We ran r2SCAN+D3(BJ) on C10H5FN2 (#2) and found that its cell length a is 6.826 Å, its unit-cell edge length c is 8.940 Å, its volumetric mass density is 1.448 g/cc, its mean NN distance is 1.161 Å, its shortest C–X distance (X in the first shell) is 1.079 Å and its maximum distance from C to its first-shell neighbors is 1.433 Å. As measured, C10H5FN2 (P-1) has a = 6.954, b = 7.366, c = 9.149 Å (single crystal, 293 K, single-crystal X-ray diffraction, on the paper's own axes).

We ran HSE06 on Sn3In3Au4Sb2 (#160) (+0.5% (0001) biaxial strain) and found that its cell volume per atom is 25.1 Å3/atom.

When Rh2Co (C2/m) (-0.75% uniaxial strain along [010]) is calculated with PBEsol+DMFT, the maximum PM-phase persistent d-shell moment is 0.939 μ_B, the largest instantaneous d-shell moment m_inst is 1.727 μ_B and the ratio of the quasiparticle effective mass to the band mass is 1.866.

When Ru2DyBP (#63) is calculated with PBEsol, the maximum distance from Ru to its first-shell neighbors is 1.921 Å.

When LTO CuLa2O4 (-1.5% (001) biaxial strain) is calculated with r²SCAN, the cell volume per atom is 13.5 Å3/atom. Experimentally, unstrained CuLa2O4 (Cmce) has a volume of 13.58 Å³/atom (diffraction).

We ran vdW-DF on B11 AuTi (#129) (uniaxially strained by -0.8% along [001]) and found that its cell volume per atom is 17.8 Å3/atom. As measured, unstrained AuTi (Pm-3m) has a volume of 17.23 Å³/atom (diffraction).

When CrC2 (#191) is calculated with PBEsol+DMFT (remark: not the ground state), the maximum PM-phase persistent d-shell moment is 2.488 μ_B and the largest instantaneous d-shell moment m_inst is 3.025 μ_B.

We ran rVV10 on MoTiNbSe6 (#156) (lattice fixed to that of NbTiMoS6) and found that its mean density of states in a window of roughly ±0.2 eV centred on E_F is 0.427 states/eV per atom.

When CaBiF6 (P3) is calculated with WC (remark: doubtful: it includes the strain energy of another functional's geometry), the formation enthalpy is -2.69 eV per atom.

When CuPtWNb (#25) is calculated with PET-OMat-S (machine-learned potential), the cell volume per atom is 15.4 Å3/atom.

We ran SevenNet-0 (machine-learned potential) on ScCuOSe (R-3m) and found that its isotropic shear modulus μ (Hill approximation) is 39.32 GPa, its aggregate Young's modulus Y (VRH) is 105.6 GPa, its elastic constant C11 is 146.0 GPa, its elastic constant C12 is 90.29 GPa, its elastic constant C13 is 87.08 GPa and its elastic constant C33 is 194.3 GPa.

We ran rSCAN on Zr2S3 (#12) (uniaxially strained by -0.75% along [100]) and found that its mean density of states in a window of roughly ±0.2 eV centred on E_F is 0.462 states/eV per atom.

When SnVMoS6 (P3m1) is calculated with r2SCAN+rVV10, the cell volume per atom is 19.5 Å3/atom.

When C16H10HgN4S4 (#5) is calculated with HSE06+D3, the shortest S–X distance (X in the first shell) is 1.631 Å and the maximum distance from S to its first-shell neighbors is 1.723 Å.

When C9H4Cl3IO (#2) (at 6 GPa) is calculated with rVV10, the cell volume per atom is 11.9 Å3/atom. Experimentally, C9H4Cl3IO (P-1) at ambient pressure has a volume of 15.76 Å³/atom (296 K, diffraction).

We ran PBEsol on ZnMgPb2Se4 (#6) (lattice fixed to that of Pb2CdZnSe4) and found that its m_e* is 0.53 m_e.

We ran r²SCAN on BaTi2AlO6 (Cm) (+2% uniaxial strain along [001], other dimensions held) and found that its magnetization M is 0.10 Bohr magnetons per atom.

We ran HSEsol on Y2Cu2Se (P-6m2) and found that its mean density of states in a window of roughly ±0.2 eV centred on E_F is 0.421 states/eV per atom.

We ran r2SCAN+SOC on Sc4ZrAg (P4/mmm) (remark: doubtful: it includes the strain energy of another functional's geometry) and found that its formation enthalpy is -0.06 eV per atom.

We ran PBEsol on InFeMn6O2 (#225) (-3.6% biaxial strain in (001), no Poisson relaxation) and found that its magnetization M is 1.80 Bohr magnetons per atom.

We ran rVV10 on VNbS2Se2 (#164) (ferromagnetic order) and found that its computed bandgap energy is 0.00 eV.

We ran MACE-MPA-0 (machine-learned potential) on VZrHf2O8 (#25) and found that its cell volume per atom is 20.2 Å3/atom.

We ran r²SCAN on Co4EuP3 (#123) and found that its mean density of states in a window of roughly ±0.2 eV centred on E_F is 0.470 states/eV per atom, its spin polarization around the Fermi energy is 19.30 % and its max. atomic spin moment m_s is 6.424 μ_B.

When Cu3PSe4 (Pmn21) is calculated with AM05 (remark: doubtful: the gap is so narrow that the bands may be crossed or inverted), the computed bandgap energy is 0.10 eV. In experiments on it, the band gap is 1.35 eV (optical band gap).